Calculated properties

[PBE+D3(BJ)] beta-Sb2Te3 in C2/m: cell volume per atom = 31 Å³ per atom; vs experimental value: Sb2Te3 (R-3m): volume = 31.97 Å³/atom (302 K, diffraction)
[LAK] Na3PS2Se2 in P21 (remark: doubtful: it includes the strain energy of another functional's geometry): total energy with respect to the Fmm2-ordered phase = 8.019 meV per atom